DFT results

- Cu3Pt4 (space group I4/mmm), substitutional gallium on the platinum site (site 1 of 2), 1 in 20: TM electronic density of states near the Fermi level (within about 0.4 eV) 0.831 states/eV per atom
- chalcopyrite-type zinc tin phosphide, substitutional lutetium on the tin site, 1 in 10: HSE theoretical widest gap in the density of states around EF 1.785 eV, theoretical energy gap between occupied and unoccupied states 0.000 eV [experiment: undoped ZnSnP2 (I-42d): band gap 1.68 eV]
- Ba2MgAg7 (space group P-4m2), neutral Mg-on-Ba antisite, 30-atom cell: r²SCAN average outward relaxation of the first-neighbor shell around the defect -0.039 Å, maximum atomic displacement in the host lattice 0.293 Å
- fluorite-type In2Au, substitutional titanium on the indium site, 25% Ti: HISS electronic density of states near the Fermi level (within about 0.4 eV) 0.356 states/eV per atom
- Pd7Ag5 (space group Pmm2), neutral Ag vacancy (next to 5 Ag and 7 Pd), 36-atom cell, Pd-rich: HSE (remark: doubtful: it includes the strain energy of another functional's geometry) ΔEf 1.18 eV
- Au6In (space group R-3): r²SCAN V/N 18.2 A^3/atom
- Ga2Ti6C (space group P4/mmm), substitutional tungsten on the titanium site (12-fold site), 1 in 24: SG4 (remark: doubtful: it includes the strain energy of another functional's geometry) substitutional energy 0.52 eV
- Mg3BN3 (space group P4/mmm), In substituting for Mg (4-fold site), 1 in 24: GGA-PBEsol substitutional energy 2.29 eV
- CoRu5 (space group P-3m1), substitutional copper on the cobalt site, 25% Cu: r²SCAN electronic density of states near the Fermi level (within about 0.4 eV) 0.829 states/eV per atom, DOS spin polarization near EF -3.66 %, maximum local spin moment 1.845 μB
- delta-vanadium nitride: GGA-PBEsol refractive index at 589 nm 0.826, refractive index at 193 nm 2.292
- InPdTi6 (space group Pm-3), neutral indium vacancy, 32-atom cell, from the pure elements: r2SCAN+SOC ΔEf 3.54 eV
- SrW4O12 (space group Im-3m): GGA-PBEsol electronic density of states near the Fermi level (within about 0.4 eV) 0.138 states/eV per atom
- NbPtGe (space group Pnma): MACE-MPA-0 (machine-learned potential) V/N 16.0 A^3/atom
- V2Cu2MgO8 (space group C2/m), substitutional fluorine on the oxygen site (next to 2 Cu and 1 V), 1 in 16: PBEsol+DMFT (remark: not the ground state) highest long-lived on-site d-electron moment in the paramagnetic (PM) phase 0.858 μB, largest instantaneous d-shell moment m_inst 1.631 μB
- AlZnBaSi2 (space group I-4m2), (100)-oriented surface, 6.7 Å film: PBEsol+D3(BJ) electronic density of states near the Fermi level (within about 0.2 eV) 0.515 states/eV per atom
- Ga5CuTe8 (space group C2), substitutional selenium on the tellurium site (site 1 of 4), 1 in 24: HSE (remark: doubtful: it includes the strain energy of another functional's geometry) substitutional energy -0.30 eV
- InPd2Y2 (space group P4/mbm), (100)-oriented surface, 15.3 Å film: r2SCAN-L (remark: doubtful: it includes the strain energy of another functional's geometry) γ_surf 1.31 J/m2
- ScGa3Al3N7 (space group Cm), neutral Al vacancy (site 3 of 3), 42-atom cell, from the pure elements: GGA-PBEsol (remark: doubtful) ΔEf 9.38 eV
- BaAu4As2, (100) film, about 12 Å thick (on the ordered crystal's own axes), with Hg for the outermost Au: HSE theoretical band gap 0.00 eV
- ordered Cd0.5Zn0.5In2O4 (space group C2/m), neutral zinc self-interstitial, 28-atom cell: r²SCAN maximum atomic displacement in the host lattice 1.922 Å
- RuSrSb2 (space group P4/nmm), (100)-oriented surface, 4.4 Å film: v2-sregTM electron affinity χ 4.05 eV
- IrRu5 (space group P-62m), (10-10)-oriented surface, 16.2 Å film: r²SCAN vacuum work function 4.38 eV
- Co2Fe (space group R3m), neutral cobalt antisite on the iron site (6-fold site), 24-atom cell: GAM electronic density of states near the Fermi level (within about 0.4 eV) 1.013 states/eV per atom, DOS spin polarization near EF -75.79 %, total spin moment per cell 49.08 μB, maximum local spin moment 2.956 μB
- Ca5Ge3 (space group I4/mcm), neutral Ca vacancy (4-fold site), 32-atom cell: r²SCAN (remark: doubtful: the average over energy may be far from the value at the Fermi level itself, and can even change the other way) electronic density of states near the Fermi level (within about 0.4 eV) 0.536 states/eV per atom